Compound & Space group & Method & Volume [Å³/atom] & measured \\
\hline
GeSi5 & Pmma, #51 & DFT-PBE & 21.0 & - \\
Li3As & Fm-3m, #225 & PET-OMat-S (machine-learned potential) & 14.3 & Li3As (P63/mmc): volume 16.27 Å³/atom (diffraction) \\